Computed values

When barium magnesium tetrafluoride (Cmc21, orthorhombic) is calculated with r²SCAN+rVV10, the shear modulus μ is 36 GPa and the modulus of elasticity is 90 GPa. In the lab, BaMgF4 (Cmc21) shows a shear modulus of 33.18 GPa (orthorhombic, 293 K, Hill average of single-crystal constants, ultrasonic pulse).
We ran r²SCAN+U on Ca2CoFeO6 (P21/c, monoclinic) and found that its largest local moment is 3.09 Bohr magnetons, its saturation magnetization is 0.77 T, its abs((N_↑ − N_↓)/(N_↑ + N_↓)) at EF is 100 % and its energy gain of the FM state over the most stable alternative spin configuration is 38 meV per magnetic atom.
We ran r²SCAN on MgPdPtAg (F-43m, cubic) and found that its net magnetic moment μ is 0.00 μB per atom.
When CuMnF6 (P-1, triclinic) is calculated with r²SCAN, the largest local moment is 2.43 Bohr magnetons, the saturation magnetization is 0.25 T and the energy gain of the FM state over the most stable alternative spin configuration is -9 meV per magnetic atom.
We ran r²SCAN on Lu2NbO5(OH) (P1) (no spin) and found that its mean atomic volume is 11.2 Å³ per atom.
When AgBa2TaO6 (Fm-3m, cubic) is calculated with HSE06, the theoretical lowest direct bandgap is 1.77 eV.
When LiMgAlF6 (P-31c, trigonal) is calculated with r²SCAN, the ρ is 3.25 g/cm3 and the crystal binding energy relative to isolated atoms is 5.07 eV atom⁻¹.
We ran the RPA on formation and cohesion (on PBEsol's orbitals) on LiRuGe (Pnma, orthorhombic) and found that its formation energy E_f at the RPA level is -0.29 eV atom⁻¹ and its cohesive energy in the random-phase approximation is 4.16 eV atom⁻¹.
We ran HSE06 on KZnAl2As3 (P42/mmc, tetragonal) and found that its theoretical band gap is 0.79 eV.
We ran PBE on BaFe2P2 (I4/mmm) and found that its net magnetic moment μ is 0.00 μB per atom.
When ScMgAg (P-62m, hexagonal) is calculated with r²SCAN, the ρ is 4.73 g/cm3, the formation energy with respect to competing phases is 3 meV per atom, the crystal binding energy relative to isolated atoms is 3.05 eV atom⁻¹ and the DOS at the Fermi level is 0.84 per eV per atom.
When dipotassium tetrabromopalladate (P4/mmm, tetragonal) is calculated with r²SCAN, the mean atomic volume is 34.1 Å³ per atom. Experimentally, it has a volume of 33.79 Å³/atom (diffraction).
When Rh2InPb (Fm-3m, cubic) is calculated with r²SCAN, the mean atomic volume is 17.6 Å³ per atom.
We ran r²SCAN+rVV10 on LiPt2AlO6 (R3, rhombohedral) and found that its net magnetic moment μ is 0.00 μB per atom.
We ran PBE on Sr2SiSe4 (P21/m, monoclinic) and found that its ρ is 4.30 g/cm3, its formation energy with respect to competing phases is 5 meV per atom and its crystal binding energy relative to isolated atoms is 4.00 eV atom⁻¹.
We ran PBEsol on Cu2Mg3S4 (R-3m, rhombohedral) and found that its net magnetic moment μ is 0.00 μB per atom.
We ran G0W0 with spin-orbit coupling on ZnAlSbTe (Pmn21) and found that its theoretical band gap is 2.23 eV.
When Lu4Bi3 (I-43d, cubic) is calculated with r²SCAN, the formation energy is -0.69 eV atom⁻¹.
When Na2MgF4 (I4/mmm, tetragonal) is calculated with r²SCAN0, the theoretical lowest direct bandgap is 9.76 eV, the ρ is 2.86 g/cm3 and the formation energy with respect to competing phases is 60 meV per atom.
We ran r²SCAN on Ta3Ru5B2 (P4/mbm, tetragonal) and found that its mean atomic volume is 13.2 Å³ per atom.
When Cs2Li2PbO4 (P-1, triclinic) is calculated with r²SCAN, the formation energy is -1.51 eV atom⁻¹.
When Mn2CuBe6 (P-3m1, trigonal) is calculated with PBEsol, the formation energy is -0.14 eV atom⁻¹.
We ran PBE on ZrPb3 (Pm-3m, cubic) and found that its formation energy is 0.14 eV atom⁻¹.
We ran r²SCAN+rVV10 on MgAlPSe (Pmn21, orthorhombic) and found that its mean atomic volume is 23.0 Å³ per atom.
We ran r²SCAN on caesium nickel bromide (P63/mmc, hexagonal) and found that its largest local moment is 1.55 Bohr magnetons, its saturation magnetization is 0.00 T and its energy gain of the FM state over the most stable alternative spin configuration is -5 meV per magnetic atom.
We ran r²SCAN on SbNOF6 (R3, rhombohedral) and found that its ρ is 3.50 g/cm3 and its crystal binding energy relative to isolated atoms is 3.58 eV atom⁻¹.
When Hg3CdSb4 (P21) (no spin) is calculated with r²SCAN, the ρ is 8.32 g/cm3, the crystal binding energy relative to isolated atoms is 1.58 eV atom⁻¹ and the DOS at the Fermi level is 0.01 per eV per atom.
We ran HSE06 on TlLu3Sc4O12 (Pm, monoclinic) and found that its formation energy is -3.27 eV atom⁻¹.
We ran r²SCAN on ScReOs2B2 (P-62m, hexagonal) and found that its shear modulus μ is 164.1 GPa and its modulus of elasticity is 417 GPa.
When Ba3Zr2TeO9 (P-3m1) is calculated with r²SCAN, the ρ is 6.27 g/cm3 and the crystal binding energy relative to isolated atoms is 6.02 eV atom⁻¹.
We ran PBE on CaMn2B6 (Immm, orthorhombic) and found that its shear modulus μ is 153 GPa and its modulus of elasticity is 363 GPa.
When rock-salt zirconium(III) nitride is calculated with HSE06, the theoretical band gap is 0.00 eV. In the lab, ZrN (Fm-3m) shows a band gap of 0 eV (NaCl type, a metal, no gap).